Calculated properties

We ran r2SCAN+rVV10 on Cd$_7$HgTe$_8$ in #216 and found that its bulk elastic modulus is 43 GPa.
When O$_6$Sn$_3$W in #173 is calculated with DFT-HSE06, the theoretical smallest direct band-gap energy E$_g$,dir is 2.82 eV.
We ran r2SCAN+rVV10 on AsCdP in #24 and found that its maximum M$_2$ (longitudinal acoustic mode) is 57.56 10⁻¹⁵ s³/kg, its maximum Brillouin figure of merit n⁷p²/(ρv) is 1990 10⁻⁹ m² s/kg, its pressure coefficient of the mean refractive index is 10.69 10⁻³ per GPa and its maximum stress-optic constant C is 116.85 per TPa.
When a (22$\bar{3}$)-oriented surface of Be$_5$Se$_2$Te$_3$ in #5 is calculated with r2SCAN+rVV10, the surface formation energy is 0.61 J/m^2.
We ran DFT-r2SCAN on O$_3$PbV in #99 and found that its net magnetization is 0.00 μB/atom.
We ran DFT-r2SCAN on Ca$_3$Ga$_2$N$_4$ in #15 and found that its calculated density is 4.27 g/cm3, its E$_{hull}$ (compound itself excluded from the hull) is -36 meV per atom and its cohesive energy of the solid is 4.39 eV per atom. Experimentally, Ca3Ga2N4 (C2/c) has a density of 4.211 g/cm³ (α, monoclinic, X-ray density).
When N$_6$TiY$_8$ in #148 is calculated with DFT-r2SCAN, the bulk elastic modulus is 98 GPa.
We ran r2SCAN+rVV10 on KTa$_2$Te$_4$ in #25 and found that its bulk elastic modulus is 35 GPa.
We ran r2SCAN+rVV10 on a (10$\bar{1}$)-oriented surface of Ag$_2$Ba$_2$Te$_3$ in #12 and found that its valence band maximum below the vacuum level is 4.31 eV.
We ran DFT-r2SCAN on a (013)-oriented surface of AsCdGeP in #24 and found that its valence band maximum below the vacuum level is 5.05 eV.
We ran DFT-HSE06 on GeO$_6$Te$_2$ in #14 and found that its theoretical smallest direct band-gap energy E$_g$,dir is 5.45 eV and its bandgap calculated with spin–orbit coupling (SOC) is 5.30 eV.
When Nb$_7$O$_{21}$Sr$_6$ in #148 is calculated with r2SCAN+rVV10, the E$_f$ is -3.18 eV per atom.
When hexagonal Sm2PdP2 in No. 194 is calculated with DFT-r2SCAN, the ħω_p (r²SCAN) is 2.53 eV, the line resistivity at 8 nm linewidth and 300 K (square cross-section, r2SCAN) is 64.0 μΩ-cm, the phonon-limited electrical resistivity at 77 K from the Ziman formula is 9.60 μΩ-cm, the Drude relaxation time at 300 K (r2SCAN) is 13.0 fs, the r2SCAN phonon-limited TCR at 300 K is 0.364 % per K and the resistivity anisotropy ρ$_{max}$/ρ$_{min}$ (r2SCAN) is 6.78.
We ran r2SCAN+rVV10 on Ni$_4$Sb$_3$Se$_5$ in #146 and found that its bulk elastic modulus is 102 GPa.
We ran DFT-r2SCAN on Ga$_2$HgSe$_3$ in #12 and found that its calculated density is 5.87 g/cm3, its E$_{hull}$ (compound itself excluded from the hull) is 73 meV per atom and its cohesive energy of the solid is 2.80 eV per atom.
We ran DFT-r2SCAN on CaRu$_3$Ta$_2$ in #164 and found that its V/N is 16.4 Å³/atom.
When orthorhombic CaO$_3$Zr in #62 is calculated with DFT-r2SCAN, the E$_f$ is -3.60 eV per atom. When CaO3Zr (Pnma) is measured, the formation enthalpy is -1766.9 kJ/mol, or -3.6625 eV/atom (perovskite, 298.15 K).
We ran Boltzmann equation in the hybrid HSE06, with Cd's mass set to 9 on BeCdGe$_2$P$_4$ in #82 (temperature: 300, mass of: Cd, mass: 9.0) and found that its average κ$_L$ at 300 K (HSE06 BTE, one element's mass modified) is 40.03 W/(m K), its largest eigenvalue of the κ$_l$ tensor at 300 K (Peierls–Boltzmann equation, HSE06, mass of one species rescaled) is 40.51 W/(m K), its smallest principal value of the HSE06 BTE lattice thermal conductivity tensor at 300 K with the mass of one element artificially altered is 39.79 W/(m K), its ratio of maximum to minimum directional lattice thermal conductivity at 300 K from the Boltzmann transport equation with HSE06 and a modified atomic mass for one element is 1.02, its average isotopically pure lattice thermal conductivity at 300 K (BTE, HSE06, atomic mass of one element changed) is 45.00 W/(m K) and its mean relative phonon linewidth at 300 K (BTE, HSE06, one element's mass changed) is 0.40 %.
We ran DFT-r2SCAN on a (120)-oriented surface of CuSc$_3$ in #62 and found that its surface formation energy is 1.50 J/m^2.
We ran r2SCAN, with independent particles on Co3S8 in R-3 and found that its imaginary refractive index k of the film at 193 nm is 1.24 and its film refractive index at 193 nm is 1.78.
We ran DFT-HSE06 on Ge$_2$O$_7$Sr$_3$ in #139 and found that its E$_f$ is -2.40 eV per atom.
We ran DFT-r2SCAN on a (10$\bar{1}$3)-oriented surface of AlB2-type B$_2$Mg and found that its surface formation energy is 2.00 J/m^2.
When a (102)-oriented surface of AgGaSe$_4$Zn$_2$ in #121 is calculated with DFT-r2SCAN, the valence band maximum below the vacuum level is 5.82 eV.
When GeO$_8$Pb$_3$ in #71 is calculated with r2SCAN, at 300 K with vibrations, the mean atomic volume at T = 300 K (r²SCAN, lattice vibrations included) is 12.96 Å³/atom.
When C$_3$PbTi$_4$ in #194 is calculated with r2SCAN, from the Fermi surface, the mean intraband plasma frequency is 3.41 eV.
When CaZnF4 in I41/a is calculated with QSGW with the vertex, the quasiparticle band gap from QSGW including vertex corrections is 11.47 eV and the vertex-corrected QSGW direct band gap is 11.47 eV.
We ran r2SCAN+U on brannerite-type MnV2O6 in C2/m and found that its V/N is 11.3 Å³/atom. Experimentally, it has a volume of 11.39 Å³/atom (diffraction).
When CSc$_2$ in #164 is calculated with DFT-r2SCAN, the E$_f$ is -0.55 eV per atom.
When Bi$_2$CuPd$_5$ in #51 is calculated with DFT-r2SCAN, the bulk elastic modulus is 133 GPa.
When InRh$_3$Y$_2$ in #164 is calculated with DFT-r2SCAN, the E$_f$ is -0.82 eV per atom.
When Cu2NiO2 in C2/c is calculated with r2SCAN+U, the phonon mean free path at 50% cumulative lattice thermal conductivity at 300 K (BTE, r2SCAN+U) is 14.4 nm, the Γ$_{4ph}$/Γ$_{total}$ of heat-carrying phonons at 300 K (r2SCAN+U, BTE) is 17.0 % and the κ$_L$/κ$_L$,bulk for 50 nm grains at 300 K (r2SCAN+U) is 67.3 %.
When CuGaTe$_4$Zn$_2$ in #121 is calculated with r2SCAN+rVV10, the static dielectric constant ε$_0$ is 11.5.